Computed values

Q: What does DFT (LDA) give for Ag2Sc4BiAsSe4 (C222)?
A: The volume is 27.2 Å³ per atom.

Task: estimate the DFT-PBEsol result for CaMg (Cmmm) (remark: doubtful: the cell and its end members may not have kept one structure).
Answer: mixing enthalpy (reference states: Mg and Ca, both in space group P63/mmc) -88.80 meV per atom

Task: estimate the PET-MAD-S 1.6 (machine-learned potential) result for CaGeTe2 (P4/mmm).
Answer: c44 17.19 GPa, Poisson's ratio (Hill) 0.231, isotropic aggregate VP 4.054 km s⁻¹, speed of sound (shear waves, polycrystal) 2.399 km s⁻¹ and θD^el 254.6 K

Q: What does DFT (LDA) give for ordered InP0.4As0.6 (Cm) (pressurized to 6 GPa)?
A: The calculated lowest direct bandgap is 0.181 eV.
In the lab, InP0.4As0.6 (alloy, F-43m) shows a band gap of 0.79 eV (film, 77 K, photoluminescence).